| formula | symmetry | system | functional | average volume per atom [Å^3/atom] | experimental value |
|---|---|---|---|---|---|
| fluorite-type PtIn₂ | - | (111)-plane biaxial strain: +1.2% | r²SCAN | 22 | unstrained PtIn2 (Fm-3m): volume 21.37 Å³/atom (diffraction) |
| Ca₃AlN | Pm3̄m | - | LDA | 22 | - |